DFT results

Within GFN1-xTB (tight binding), platinum monosulfide (F-43m, no. 216) is found to have a density of states within about 0.2 eV of the Fermi energy of 1.069 states/eV per atom, a mean carrier speed at the Fermi energy of 4.840 10⁵ m/s and a relative energy vs. the P42/mmc polymorph of 633.4 meV per atom. Ta2Ag (Fmmm, no. 69) was studied in OFR2, where its density of states within about 0.2 eV of the Fermi energy equals 0.675 states/eV per atom and its mean carrier speed at the Fermi energy equals 4.436 10⁵ m/s. Within TPSS, YbPt3B2 (P6/mmm, no. 191) is found to have a density of states within about 0.2 eV of the Fermi energy of 0.280 states/eV per atom. Within DFT (LDA), rutile cupric fluoride (P4_2/mnm, no. 136) (remark: not the ground state) is found to have a density of states within about 0.2 eV of the Fermi energy of 1.029 states/eV per atom and a highest spin magnetic moment among all atomic sites of 0.000 μB. In the lab, CuF2 (P21/c) shows an ordered moment of 0.75 μB (for Cu, at 1.9 K, by neutron diffraction, on a powder). Ni3Al3Si (R-3m, no. 166) was studied in PBEsol+SOC, where its density of states within about 0.2 eV of the Fermi energy equals 0.335 states/eV per atom. La2Ir3RhGe4 (P-4m2, no. 115) (under 10 GPa pressure) was studied in DFT-r2SCAN (remark: doubtful: the k-mesh, or the interpolation on it, may be too coarse), where its density of states within about 0.2 eV of the Fermi energy equals 0.511 states/eV per atom. Within r2SCAN+SOC, Rb2WClI2Br3 (Fmm2, no. 42) (+0.5% [100] uniaxial strain) is found to have a density of states within about 0.2 eV of the Fermi energy of 0.945 states/eV per atom. Within vdW-DF-cx, Ni2AgSn6 (C2/m) (-0.75% biaxial strain in the (001) plane) is found to have a density of states within about 0.2 eV of the Fermi energy of 0.445 states/eV per atom.